First-principles data

NbTiSiGe (Pmmm), at 10 GPa by GGA-PBEsol -> DOS near E$_F$ (about ±0.2 eV) 0.573 states/eV per atom, average Fermi velocity 4.775 10⁵ m/s
ReWS$_2$Se$_2$ (#164) by GGA-PBE -> DOS near E$_F$ (about ±0.4 eV) 0.434 states/eV per atom
VNb$_5$Ta$_2$N$_8$ (#156) by PET-MAD-S 1.6 (machine-learned potential) -> elastic modulus C$_{44}$ 28.50 GPa, Poisson's ratio (Hill) 0.417, longitudinal wave velocity of the polycrystalline aggregate 5.877 km s⁻¹, aggregate shear-wave velocity V$_S$ 2.219 km s⁻¹, Θ$_D$ (elastic) 321.1 K
NiPtCo$_2$Fe$_2$ (#99), ε$_{biax}$ = +2.4% in the (001) plane by EAM (force field) -> V/N 11.6 Å³ per atom
h-BN (P63/mmc) by LDA (remark: doubtful) -> hole eff. mass (directional harmonic avg.) 0.955 m_e
cubic LaAlO3 (Pm-3m), -3% uniaxial strain along [001] by PET-OMat-S (machine-learned potential) -> energy relative to the unstrained structure 8.689 meV/atom, uniaxial stress (tension positive) -8.548 GPa
AlLa$_5$O$_9$ (#156) by GGA-PBE -> ΔE$_f$ -3.16 eV per atom
LiInO2 (Cmmm) by GGA-PBE -> hole eff. mass (directional harmonic avg.) 1.067 m_e, G$_{VRH}$ 18.28 GPa, VRH Young's modulus 50.40 GPa
ordered Hf$_{0.25}$Zr$_{0.75}$O$_2$ (#21), ε$_{biax}$ = +2.25% in the (001) plane by GGA-PBE -> V/N 14.7 Å³ per atom
CuMgCaO$_3$ (#44), under an applied pressure of 8 GPa by GGA-PBEsol -> DOS near E$_F$ (about ±0.2 eV) 0.115 states/eV per atom
ordered Sn$_{0.5}$Ge$_{0.25}$Si$_{0.25}$ (#25) by GGA-PBEsol (remark: doubtful) -> DOS near E$_F$ (about ±0.2 eV) 0.082 states/eV per atom
AlCuO$_2$ (#33) by rigid-ion Morse (force field) (remark: doubtful: it relaxed to a cell whose proportions differ from the given one's by over 8%) -> bulk elastic modulus 197 GPa; vs expt.: AlCuO2 (R-3m): bulk modulus 200 GPa (high-pressure X-ray diffraction)
NbLi$_3$As$_2$Cl$_2$ (#42), under an applied pressure of 3 GPa by GGA-PBEsol -> V/N 16.8 Å³ per atom
berlinite AlPO4 (P3121), -1% biaxial strain in the (0001) plane by PET-MAD-S 1.6+D3(BJ) (machine-learned potential) -> V/N 12.4 Å³ per atom; vs expt.: unstrained AlPO4 (P3221): volume 12.88 Å³/atom (298 K, diffraction)
VWC$_2$ (#25), ε$_{biax}$ = -2.25% in the (100) plane by GGA-PBE -> longest W–neighbour distance in the first coordination sphere 2.166 Å, out-of-plane strain normal to (100) 0.943 %
C15 Pd$_2$Ca, under an applied pressure of 1.5 GPa by GGA-PBEsol -> DOS near E$_F$ (about ±0.2 eV) 0.580 states/eV per atom
ordered Mg$_{0.5}$Cd$_{0.5}$S (#160), ε$_{biax}$ = -1.5% in the (10-10) plane by GGA-PBEsol -> lowest optical-branch frequency at the BZ center (negative for an imaginary mode) 54.81 cm-1, average electronic part of the relative permittivity 5.083, long-wavelength index of refraction (isotropic average) 2.255
SnCdTe$_2$ (#99) by LDA (VWN) -> DOS near E$_F$ (about ±0.2 eV) 0.434 states/eV per atom
ordered Ni$_3$Ga$_{0.5}$Al$_{0.5}$ (#123), under an applied pressure of 1.5 GPa by GGA-PBE -> magnetic moment per atom 0.20 μB/atom
ordered AgTa$_{0.5}$Nb$_{0.5}$O$_3$ (#146) by SevenNet-0 (machine-learned potential) -> V/N 12.7 Å³ per atom
SrKCO$_3$F (#187) by GGA-PBEsol -> m$_e$* 0.59 m_e
L12 Pd$_3$Ti by GGA-PBEsol -> average Fermi velocity 2.515 10⁵ m/s, G$_{VRH}$ 102.3 GPa, VRH Young's modulus 263.9 GPa, elastic modulus C$_{11}$ 307.3 GPa, elastic modulus C$_{12}$ 159.2 GPa, elastic modulus C$_{44}$ 127.1 GPa
Si$_6$Ge$_5$Sn (#8), +3% [010]/[100] shear strain by GGA-PBE -> energy relative to the unstrained structure 2.934 meV/atom, τ$_{shear}$ 1.271 GPa
ordered In$_{0.5}$Ga$_{0.5}$Bi (#156) by GGA-PBE -> DOS near E$_F$ (about ±0.2 eV) 0.099 states/eV per atom
WMo3N4 (C2/m), +4.5% shear strain between [100] and [010] by PET-OMAD-S (machine-learned potential) -> energy relative to the unstrained structure 16.82 meV/atom, τ$_{shear}$ 12.54 GPa
BeTeO$_4$ (#82) by GGA-PBEsol -> V/N 14.9 Å³ per atom
VTiZr$_2$C$_4$ (#47), under uniaxial strain of +3% in the [100] direction by GGA-PBE -> V/N 11.6 Å³ per atom
TaLi$_7$Se$_6$ (#146) by LDA -> calculated E$_{gap}$ 0.70 eV
KBr (#221) by r²SCAN -> calculated minimum direct band gap 5.055 eV; vs expt.: KBr (Fm-3m): optical gap 6.7 eV (lowest absorption peak)
ZnCd$_2$S$_2$Se (#44), under uniaxial strain of -3.6% in the [010] direction by GGA-PBEsol -> lowest optical-branch frequency at the BZ center (negative for an imaginary mode) 50.23 cm-1
Zn3InAlO6 (R3m) by SevenNet-0 (machine-learned potential) -> ΔE$_f$ -1.65 eV per atom
Zr$_8$O$_{13}$ (#148) by GGA-PBE (remark: doubtful) -> m$_e$* 0.75 m_e